At the DFT (LDA) level, 4H-CSi (P63mc, #186) (+1.2% shear strain between [1-100] and [0001]) shows a calculated direct band gap of 3.295 eV. When unstrained CSi (cubic, F-43m) is measured, the smallest direct gap is 6.0 eV (300 K).

At the DFT (PBEsol) level, orthorhombic CdHg3PbSe5 (Imm2, #44) (remark: doubtful: the gap is so narrow that the bands may be crossed or inverted) shows a calculated direct band gap of 0.134 eV.

At the B3LYP level, InAl4AsSb4 (Imm2) (on the lattice of GaAl4AsSb4) shows a calculated direct band gap of 2.158 eV.

At the RS-DDH level, orthorhombic O2SrZn (Cmcm, #63) shows a calculated direct band gap of 4.546 eV. As measured, O2SrZn (Pnma) has a band gap of 3.95 eV (nanostructure, optical absorption edge).

According to hybrid DFT (HSE06), orthorhombic CN4Si2 (Aea2, #41) (+1% uniaxial strain along [010], other dimensions held) has a calculated direct band gap of 5.847 eV, an energy relative to the unstrained structure of 1.985 meV per atom and a σ_uniaxial (tensile > 0) of 4.820 GPa.

According to DFT (r2SCAN), BaYAlO4 (Imma) has a calculated direct band gap of 3.320 eV.

At the hybrid DFT (HSE06) level, Ruddlesden-Popper O4Sr2Ti (I4/mmm, #139) (+3% shear strain between [110] and [001]) shows a calculated direct band gap of 3.688 eV, an energy relative to the unstrained structure of 2.847 meV per atom and a shear stress σs of 2.240 GPa.

According to DFT (LDA), trigonal HfSSe5Zr2 (P3m1, #156) has a calculated direct band gap of 0.863 eV.

At the hybrid DFT (HSE06) level, beta-Li3O4Ta (C2/c, #15) (at 2.5 GPa) shows a calculated direct band gap of 6.203 eV. In experiments on Li3O4Ta (C2/c) at ambient pressure, the smallest direct gap is 4.85 eV (diffuse reflectance).

At the HSEsol level, monoclinic Br4Cs2F2Ti (C2/m, #12) shows a calculated direct band gap of 2.749 eV and a median optical transition energy of 9.332 eV.

At the DD-RSH-CAM level, KRb2Ag3BiSb (R3m) shows a calculated direct band gap of 1.962 eV.

According to GW (G0W0 from r2SCAN), rhombohedral Pb4Se2SnTe3 (R-3m, #166) has a calculated direct band gap of 0.678 eV.

At the hybrid DFT (HSE06) level, rhombohedral CuF6Rb (R-3, #148) (remark: doubtful: two programs disagree under PBEsol) shows a calculated direct band gap of 2.926 eV.

At the DFT (r2SCAN) level, 4H-Ge (P63/mmc, #194) (+1.5% shear strain between [0001] and [11-20]) shows a calculated direct band gap of 0.222 eV.

At the DFT (PBEsol) level, wadsleyite-type O4SiZn2 (-1.5% biaxial strain in the (001) plane) shows a calculated direct band gap of 2.397 eV. Experimentally, unstrained O4SiZn2 (willemite, R-3) has a band gap of 5.4 eV.

According to r2SCAN+D3(BJ), orthorhombic C3H5N3O8 (Cmc21, #36) (-1.5% biaxial strain in the (001) plane) has a calculated direct band gap of 4.094 eV.

According to HISS, CH4N2S (P21/c) (at 2 GPa) has a calculated direct band gap of 6.002 eV and a hole eff. mass (directional harmonic avg.) of 2.126 m_e.

At the r2SCANh level, trigonal F6HfLiRb (P312, #149) shows a calculated direct band gap of 9.292 eV.

At the hybrid DFT (HSE06) level, tetragonal ordered Ga0.5Al0.5Se (I4/mcm, #140) shows a calculated direct band gap of 0.704 eV.

According to mTASK, black orthorhombic CsI3Pb (+1.5% biaxial strain in the (001) plane) has a calculated direct band gap of 4.066 eV.

According to DFT (LDA), trigonal Bi5S4SbTe5 (P3m1, #156) (remark: doubtful: the gap is so narrow that the bands may be crossed or inverted) has a calculated direct band gap of 0.097 eV.

At the HSE06@PBE level, monoclinic CdMg2O4Zn (Pm, #6) (+0.8% uniaxial strain along [100]) shows a calculated direct band gap of 2.950 eV.

According to hybrid DFT (HSE06), Sc3InAl2N6 (Amm2) (+2.4% uniaxial strain along [010], other dimensions held) has a calculated direct band gap of 1.903 eV, an energy relative to the unstrained structure of 6.002 meV per atom and a σ_uniaxial (tensile > 0) of 7.496 GPa.

According to DFT (r2SCAN), B1 BrLi has a calculated direct band gap of 5.931 eV. Experiment gives it a band gap of 7.6 eV (NaCl structure).